Computed values

With LDA, we obtain for SrMn2Te3 (space group P-3m1, No. 164) (remark: not the ground state) a total magnetic moment per atom of 1.63 Bohr magnetons per atom.

Calculations on RaSb2O6 (space group P-31m, No. 162) with PBEsol yield a formation energy from the elements of -1.98 eV per atom.

With r2SCAN, we obtain for MgCu2-type LaAl2 a formation energy from the elements of -0.55 eV per atom. When it is measured, the formation enthalpy is -36 kcal/mol (298 K).

With SCAN, we obtain for MgScS2 (space group R-3m, No. 166) an average volume per atom of 17.6 Å³ per atom.

With PBEsol, we obtain for UAsTe (space group P4/nmm, No. 129) a formation energy from the elements of -0.57 eV per atom.

With LDA, we obtain for AuSn (space group P6/mmm, No. 191) (remark: doubtful: it relaxed to a cell whose proportions differ from the given one's by over 8%) a mean density of states in a window of roughly ±0.2 eV centred on EF of 0.468 states/eV per atom.

Calculations on Ca2Ir3As4 (space group P4mm, No. 99) (+0.75% uniaxial strain parallel to [001]) with PBEsol yield a strain energy of 0.350 meV/atom and a uniaxial stress σ (positive in tension) of 0.775 GPa.

Calculations on NbSe2 (space group P63/mmc, No. 194) with LDA yield a mean density of states in a window of roughly ±0.4 eV centred on EF of 0.630 states/eV per atom.

With AM05, we obtain for rock-salt SrS (space group Fm-3m) a conduction-band effective mass of 0.41 m_0.

With PBEsol+DMFT, we obtain for Sc2Rh4GaAl (space group P4/mmm) a largest long-lived d-shell local moment in the paramagnetic state of 0.027 Bohr magnetons, a largest instantaneous d-shell moment m_inst of 1.171 Bohr magnetons and a quasiparticle mass enhancement 1/Z of 1.038.

With MACE-MPA-0 (machine-learned potential), we obtain for NaCuMnSe2 (space group Cm) (-1.6% biaxial strain in the (001) plane) an average volume per atom of 21.0 Å³ per atom.

Calculations on HfPt2S6 (space group P-31m) with MACE-MPA-0+D3(BJ) (machine-learned potential) yield a bulk elastic modulus of 43 GPa.

With PET-OMat-S+D3(BJ) (machine-learned potential), we obtain for C16H8N2 (space group P-1, No. 2) a minimum optical phonon frequency ω_min at the Γ point (imaginary modes negative) of 57.80 cm-1.

With HSE06, we obtain for PbSiGe2 (space group Amm2) (-0.8% uniaxial strain along [100]) a mean density of states in a window of roughly ±0.2 eV centred on EF of 0.040 states/eV per atom.

With LDA, we obtain for U2Pd2Sn (space group P4/mbm) (remark: doubtful: it includes the strain energy of another functional's geometry) a formation energy from the elements of -0.07 eV per atom.

With HSE06, we obtain for Na2AgBiS4 (space group P-42c, No. 112) (ordered P-4 structure with 67% unlike-atom pairs) a calculated energy band gap of 0.85 eV.

With HSE06, we obtain for Cu2AlF5 (space group Immm, No. 71) a calculated minimum direct band gap of 2.429 eV.

Calculations on TlAuS2 (space group Cmcm, No. 63) with PET-OMat-S (machine-learned potential) (remark: without LO-TO splitting) yield a highest optical phonon frequency at Γ of 321 cm-1.

With r2SCAN, we obtain for Zr2Ir3CuSi4 (space group P-4m2, No. 115) a lattice parameter a of 3.925 angstrom, a c of 10.07 angstrom, a crystal density of 10.00 g cm⁻³ and a mean distance to the closest neighbouring atom of 2.474 angstrom.

With r2SCAN, we obtain for MgSn3 (space group P4/mmm, No. 123) an average volume per atom of 25.4 Å³ per atom.

Calculations on TaNb7N4 (space group P3m1) with LDA yield a mean density of states in a window of roughly ±0.4 eV centred on EF of 0.437 states/eV per atom.

With LDA, we obtain for Ca8Rh (space group Fm-3m, No. 225) a minimum optical phonon frequency ω_min at the Γ point (imaginary modes negative) of 66.93 cm-1.

Calculations on CaAl2P2 (space group P63/mmc) with r2SCAN yield a calculated minimum direct band gap of 2.061 eV.

With r2SCAN, we obtain for V4Mo3Fe (space group P4/mmm) (remark: doubtful) a crystal density of 8.132 g cm⁻³, a mean distance to the closest neighbouring atom of 2.621 angstrom, a lattice parameter a of 3.042 angstrom, a c of 12.08 angstrom and a mean Fe-site bond distance (CN = 8) of 2.591 angstrom.

With LDA, we obtain for TaAg (space group Pm-3m, No. 221) a formation energy from the elements of 0.58 eV per atom.

Calculations on RhNi7 (space group Fm-3m, No. 225) with PET-OMat-S (machine-learned potential) (remark: without LO-TO splitting) yield a highest optical phonon frequency at Γ of 299 cm-1.

With PBEsol, we obtain for CrVHfN3 (space group P3m1, No. 156) a crystal density of 9.459 g cm⁻³, a mean distance to the closest neighbouring atom of 2.083 angstrom, a lattice parameter a of 3.036 angstrom, a c of 7.115 angstrom and a mean Hf-site bond distance (CN = 6) of 2.191 angstrom.

Calculations on HfPtS4 (space group P1, No. 1) with LC-ωPBE yield a calculated minimum direct band gap of 6.603 eV.

Calculations on SrIn2O4 (space group C2/m) with LDA (remark: doubtful: it includes the strain energy of another functional's geometry) yield a formation energy from the elements of -2.18 eV per atom.

Calculations on CoNb2O6 (space group P42/mnm) with r²SCAN+rVV10 yield a highest spin moment of any atom of 2.626 Bohr magnetons.

Calculations on RuO2 (space group Pa-3) with r2SCAN yield a VRH Poisson's ratio of 0.276, an isotropic aggregate VP of 8.252 km s⁻¹, a transverse sound velocity vt of the polycrystalline aggregate of 4.593 km s⁻¹ and a ΘD (elastic) of 719.8 K. In the lab, RuO2 (P42/mnm) shows a Debye temperature of 650 K (calorimetric, heat capacity at 0.54-10 K).

With mBEEF, we obtain for TiWMn (space group I4mm, No. 107) (-1% (110) biaxial strain) a calculated energy band gap of 0.00 eV.